Computed values

- TiMn6Al3As3 (P-6m2): DFT (PBEsol) total magnetic moment per atom 0.9 μB per atom
- Cu3Sn (P-6m2), fixed Au3Sn cell: DFT (LDA) average nearest-neighbor distance 2.633 Å, average Cu-site bond length (12 nearest neighbors) 2.896 Å
- HoFe4Si6 (I-42m): DFT (PBE) ΔHf -0.5 eV per atom
- ordered Hf0.5Ti0.5Se2 (R-3m), pressure: 6 GPa: DFT (PBEsol) volume per atom 19 Å³/atom
- ZrSeTe (P-6m2), uniaxial strain ∥ [11-20]: +1%: PBE+D3(BJ) volume per atom 27 Å³/atom
- Cu3Se2Te (P3m1), biaxially strained by +2% in the (0001) plane: DFT (PBEsol) unit cell dimension a 4.048 Å, c-axis lattice parameter 17.69 Å, calculated density 6.299 g/cm³, average nearest-neighbor distance 2.444 Å, shortest Cu nearest-neighbour distance 2.372 Å, distance from copper to the furthest atom in its first coordination sphere 2.754 Å
- Ti2SiGe (Pmmm), at 20 GPa: DFT (LDA) volume per atom 13 Å³/atom
- Li2ZrWO6 (R3): PW91 volume per atom 11 Å³/atom
- La2TiFeO6 (P4/mmm): revTPSS (remark: doubtful: it includes the strain energy of another functional's geometry) ΔHf -2.9 eV per atom
- CsLaHf2O6 (P4/mmm): MACE-MPA-0 (machine-learned potential) ΔHf -3.4 eV per atom
- Ba3Sn2As4 (P21/c), uniaxial strain ∥ [001]: +1.2%: DFT (LDA) unit cell dimension a 7.931 Å, b 19.51 Å, c-axis lattice parameter 7.959 Å, calculated density 5.525 g/cm³, average nearest-neighbor distance 2.826 Å, shortest Sn nearest-neighbour distance 2.584 Å; vs experiment: Ba3Sn2As4 (P21/c): a = 8.066, b = 19.861, c = 7.931 Å (X-ray diffraction, on the paper's own axes)
- zinc-blende AlP (F-43m), +1.6% biaxial strain in the (001) plane: DFT (PBE) (remark: without LO-TO splitting) highest Γ-point phonon frequency 420 1/cm; vs experiment: unstrained AlP (F-43m): zone-centre TO phonon 54.6 meV (300 K)
- monoclinic ZrO2 (P21/c), +1.5% biaxial strain in the (001) plane: DFT (PBE) (remark: doubtful) me* 1.66 m₀
- SrBaRhO4 (I4mm), -1.2% biaxial strain in the (001) plane: DFT (PBE) (remark: doubtful) DOS within ~0.2 eV of EF 0.468 states/eV per atom, spin polarisation near the Fermi level -33.18 %, largest single-site spin moment (m_max) 0.546 Bohr magnetons
- AgF2H (R-3m): SevenNet-l3i5 (machine-learned potential) lowest zone-center optical phonon frequency (negative if imaginary) 78.70 1/cm
- NiAl (nickel monoaluminide) (P-6m2), fixed AgAl cell: DFT (PBEsol) total magnetic moment per atom 0.0 μB per atom
- BiCl3 (bismuth(III) chloride), two-dimensional crystal: DFT (PBE) average nearest-neighbor distance 2.757 Å, thickness d from the bottommost to the topmost atom 3.132 Å, unit cell dimension a 7.155 Å, average Cl-site bond length (2 nearest neighbors) 2.757 Å
- InGaAlAs3 (Cm), uniaxial strain ∥ [001]: +0.5%: GFN1-xTB (tight binding) energy relative to the unstrained structure 0.076 meV per atom, applied uniaxial stress (σ > 0 for tension) 0.204 GPa
- Ge2Ga2O5 (P-3m1): DFT (LDA) theoretical E_gap 0.5 eV
- γ-trisilicon tetranitride (Fd-3m), biaxially strained by +1% in the (001) plane, cell otherwise fixed: DFT (PBEsol) (remark: doubtful) energy relative to the unstrained structure 3.599 meV per atom
- La2AgZnSb4 (P-4m2): DFT (PBE) DOS within ~0.2 eV of EF 0.210 states/eV per atom
- Al3As2Sb (P3m1), uniaxial strain ∥ [0001]: +0.75%: r2SCAN+D3(BJ) volume per atom 25 Å³/atom
- GaAl2As3 (I-4m2), on the lattice of GaAl2P3: HSE06@PBE theoretical Eg^dir 2.226 eV
- ordered In0.25Ga0.25Al0.5P (P-42m), uniaxial strain ∥ [001]: -1.2%: HSE06@PBE theoretical Eg^dir 2.366 eV
- Sr2Pb2ZrSnTi2O12 (I4mm), -1% biaxial strain in the (110) plane: DFT (PBEsol) energy relative to the unstrained structure 2.517 meV per atom, mean in-plane stress σ∥ (positive = tensile) -2.897 GPa
- LaIn3 (Pm-3m): DFT (PBE) DOS within ~0.2 eV of EF 0.526 states/eV per atom
- ZrGe (zirconium monogermanide) (Cmcm): DFT (PBE) volume per atom 22 Å³/atom
- Pb2Si3C3Sn2 (R3m), pressure: 12 GPa: DFT (LDA) volume per atom 16 Å³/atom
- InVC2 (P3m1), +2% strain along the [0001] axis, no transverse cell relaxation: PET-MAD-S 1.6 (machine-learned potential) energy relative to the unstrained structure 3.363 meV per atom, applied uniaxial stress (σ > 0 for tension) 3.903 GPa
- In3Ga2P4As (R3m): GFN1-xTB (tight binding) volume per atom 25 Å³/atom
- ordered MgSi0.5Ge0.5O3 (R3), biaxially strained by +1.5% in the (0001) plane, cell otherwise fixed: PBE0@PBE theoretical Eg^dir 7.226 eV
- Hf2ZrSi3N8 (P1), +2% biaxial strain in the (010) plane: DFT (PBEsol) directionally averaged hole effective mass (harmonic mean) 1.317 m₀, energy relative to the unstrained structure 7.366 meV per atom, mean in-plane stress σ∥ (positive = tensile) 4.938 GPa